formula; symmetry; case; functional; remark; result; measured
Ta2CSb2; #166; sheet, 3L; r²SCAN+rVV10; doubtful; electron work function 4.54 eV; -
Ti4As3; #220; -; r²SCAN; -; a 7.668 Å; -
Sr2SbSnP; #2; Cd-on-Sb substitution, 1-in-6 replacement; r²SCAN; -; calculated energy gap between occupied and unoccupied states 0.173 eV; -
CrAs2; #36; (0 1 0)-oriented surface, 11.3 Å thick film; r²SCAN; -; γ_surf 0.90 J/m2; -
ZrPtSe2Te2; P3m1; Bi substituting for Se (next to 3 Zr), 1 in 8; mBEEF; -; DOS within ~0.4 eV of EF 0.220 states/eV per atom; -
RuCo2PtAl4; C2/m; Ni substituting for Co, 1 in 8; r²SCAN; -; "a 5.788 Å; b 11.50 Å; length of lattice vector c 3.015 Å; avg. dopant–NN distance (8 neighbors) 2.506 Å; change in average atomic volume 0.272 %"; -
YTaN2O; #26; (1 1 0)-oriented surface, 12.5 Å thick film; r²SCAN; -; calculated Eg 2.75 eV; bulk YTaN2O (alloy, Pnma): band gap 2.1 eV (diffuse reflectance)
In3Te; #166; neutral H at an interstitial site, 28-atom simulation cell; r²SCAN; -; maximum host-atom displacement 0.302 Å; -
Y3NpH8; Pm-3m; -; r²SCAN; "not the ground state; doubtful: the cells may be in different spin or electronic states, so their differences needn't come from the stated change"; formation energy -0.74 eV atom⁻¹; -
Zr3TiVAg; I4/mmm; -; SevenNet-0 (machine-learned potential); -; formation energy 0.01 eV atom⁻¹; -
Mn3Fe2Co; #35; (0 1 0)-oriented surface, 7.9 Å thick film; r²SCAN; -; magnetic moment per atom 3.20 μB/atom; -
Pb5CdSe3Te3; #156; Sb-on-Te substitution (site 3 of 3), 1-in-12 replacement; HSE; -; calculated energy gap between occupied and unoccupied states 0.000 eV; -